Simulation summary

DFT-HSE06 gives Ba3InS4Cl in I4/mcm (cell and ions relaxed in r2SCAN+rVV10) a calculated energy gap of 3.87 eV.
G₀W₀@r2SCAN gives LiBaB9O15 in R-3c (on the r2SCAN structure) a calculated energy gap of 8.99 eV.
DFT-HSE06 predicts that NaAsS2 in P2_1/c has a calculated energy gap of 1.99 eV. In experiments on NaAsS2 (P21/c), the band gap is 2.23 eV.
HSE06, corrected for spin-orbit coupling gives CaMg2Bi2 in P-3m1 a calculated energy gap of 0.45 eV.